DFT results

Formula	Space group	Case	Theory	Remark	Result	measured
wurtzite CdTe	P63mc	-	r2SCAN+D3(BJ)	-	direction-averaged hole mass m$_h$ (harmonic mean) 0.250 m_0	CdTe (zincblende, F-43m): hole mass = 0.66 m_e
MgHgS2	P-4m2	-	PBEsol	-	direction-averaged hole mass m$_h$ (harmonic mean) 0.336 m_0; modulus of rigidity (Hill average) 16.44 GPa; Young's modulus (Voigt–Reuss–Hill average) 45.09 GPa; elastic tensor component C$_{11}$ 89.51 GPa; elastic tensor component C$_{12}$ 38.75 GPa	-
wurtzite ZnS	P63mc	at 5 GPa	mBJ	-	direction-averaged hole mass m$_h$ (harmonic mean) 0.637 m_0	ZnS (P63mc) at ambient pressure: hole mass = 1.4 m_e (along c, top)
bromellite (BeO)	-	external pressure of 3 GPa	WC	-	direction-averaged hole mass m$_h$ (harmonic mean) 0.897 m_0	-
GaAl2N3	I4/mmm	-1.5% biaxial strain in the (100) plane	LDA	-	direction-averaged hole mass m$_h$ (harmonic mean) 0.702 m_0; E(ε) − E(0) 8.068 meV/atom; mean in-plane stress σ$_∥$ (positive = tensile) -10.41 GPa	-
ZnTe	F-43m	-1% biaxial strain in the (110) plane	RPBE	-	direction-averaged hole mass m$_h$ (harmonic mean) 0.214 m_0	unstrained ZnTe (F-43m): hole mass = 0.6 m_e (300 K)
rocksalt CaO	-	ε = +1.6% along [111], all other strain components zero	GLLB-SC	-	direction-averaged hole mass m$_h$ (harmonic mean) 1.215 m_0	-
Ag$_2$AlInTe$_4$	I-4	-	optB88-vdW	-	direction-averaged hole mass m$_h$ (harmonic mean) 0.166 m_0; ΔH$_{mix}$ relative to AgInTe$_2$ (I-42d) and AgAlTe$_2$ (I-42d) 0.090 meV/atom	-
InAlN2	Pmc21	on the lattice of GaAlN2	r2SCAN+D3(BJ)	-	direction-averaged hole mass m$_h$ (harmonic mean) 0.877 m_0	-
3C-SiC	F-43m	-3.6% biaxial strain in the (001) plane	LDA	-	direction-averaged hole mass m$_h$ (harmonic mean) 0.540 m_0; E(ε) − E(0) 39.37 meV/atom; mean in-plane stress σ$_∥$ (positive = tensile) -18.22 GPa	unstrained SiC (3C, F-43m): hole mass = 0.45 m_e
CuAu-ordered GaAlN2	P-4m2	+0.8% biaxial strain in the (001) plane	PBE	-	direction-averaged hole mass m$_h$ (harmonic mean) 0.521 m_0	-
B$_2$PN	Cm	-	PBE	-	direction-averaged hole mass m$_h$ (harmonic mean) 0.490 m_0	-
B1 LiCl	-	-	TASK	-	direction-averaged hole mass m$_h$ (harmonic mean) 1.239 m_0	-
ordered Mg$_{0.5}$Zn$_{0.5}$O	P-4m2	(100) plane strained biaxially by -1%	PBE+rVV10L	-	direction-averaged hole mass m$_h$ (harmonic mean) 0.806 m_0; E(ε) − E(0) 1.700 meV/atom; mean in-plane stress σ$_∥$ (positive = tensile) -2.086 GPa	-
half-Heusler TiNiGe	F-43m	-	LDA	-	direction-averaged hole mass m$_h$ (harmonic mean) 0.884 m_0	-
chalcopyrite AgGaSe$_2$	I-42d	-	GLLB-SC	-	direction-averaged hole mass m$_h$ (harmonic mean) 0.213 m_0	-
BN	F-43m	(001) plane strained biaxially by -2%	non-SCC DFTB (tight binding)	-	direction-averaged hole mass m$_h$ (harmonic mean) 0.625 m_0; E(ε) − E(0) 11.67 meV/atom; mean in-plane stress σ$_∥$ (positive = tensile) -15.39 GPa	-
zincblende Si$_{0.5}$Ge$_{0.5}$	-	external pressure of 0.5 GPa	optB86b-vdW	-	direction-averaged hole mass m$_h$ (harmonic mean) 0.145 m_0	-
Bi$_2$O$_2$Se	I4/mmm	(001) plane strained biaxially by +0.75%	PBE+D4	-	direction-averaged hole mass m$_h$ (harmonic mean) 0.486 m_0; E(ε) − E(0) 1.305 meV/atom; mean in-plane stress σ$_∥$ (positive = tensile) 1.470 GPa	unstrained Bi2O2Se (I4/mmm): hole mass = 0.3 m_e (single crystal, transverse, ARPES)
BeTe	F-43m	-	AM05	-	direction-averaged hole mass m$_h$ (harmonic mean) 0.278 m_0	-
Li2CN2	I4/mmm	at 3 GPa	PBEsol	-	direction-averaged hole mass m$_h$ (harmonic mean) 1.058 m_0; modulus of rigidity (Hill average) 10.62 GPa; Young's modulus (Voigt–Reuss–Hill average) 30.20 GPa; elastic tensor component C$_{11}$ 71.70 GPa; elastic tensor component C$_{12}$ 44.77 GPa	-
lithium nitrate	R-3c, no. 167	-	PBE+D3	doubtful	direction-averaged hole mass m$_h$ (harmonic mean) 3.668 m_0	-
wurtzite ZnO	P63mc	+1.2% biaxial strain in the (0001) plane	PBEsol	-	direction-averaged hole mass m$_h$ (harmonic mean) 0.387 m_0; E(ε) − E(0) 2.161 meV/atom; mean in-plane stress σ$_∥$ (positive = tensile) 2.572 GPa	unstrained ZnO (wurtzite, P63mc): hole mass = 0.59 m_e
NaCl-type BaS	-	(111) plane strained biaxially by +0.75%	PBE	-	direction-averaged hole mass m$_h$ (harmonic mean) 0.538 m_0; E(ε) − E(0) 0.862 meV/atom; mean in-plane stress σ$_∥$ (positive = tensile) 0.536 GPa	-
YScGaN$_3$	P3m1	-	mBJ	-	direction-averaged hole mass m$_h$ (harmonic mean) 0.850 m_0	-
cubic KTaO$_3$	-	external pressure of 20 GPa	LAK	doubtful	direction-averaged hole mass m$_h$ (harmonic mean) 1.410 m_0	-
BeMoO$_4$	F-43m	-	LDA	doubtful	direction-averaged hole mass m$_h$ (harmonic mean) 2.459 m_0	-
ceria (CeO2)	Fm-3m	-	r2SCAN	-	direction-averaged hole mass m$_h$ (harmonic mean) 1.399 m_0	-
InAl$_3$P$_2$As$_2$	P-4m2	-	r2SCAN	-	direction-averaged hole mass m$_h$ (harmonic mean) 0.293 m_0	-
TiSiC$_2$	R3m	-	GLLB-SC	doubtful	direction-averaged hole mass m$_h$ (harmonic mean) 1.401 m_0	-
KICl$_2$	R-3m	-	r2SCAN	-	direction-averaged hole mass m$_h$ (harmonic mean) 1.338 m_0	-
CsAu	Pm-3m	under uniaxial strain of -2.4% in the [001] direction	PBE	-	direction-averaged hole mass m$_h$ (harmonic mean) 0.145 m_0	-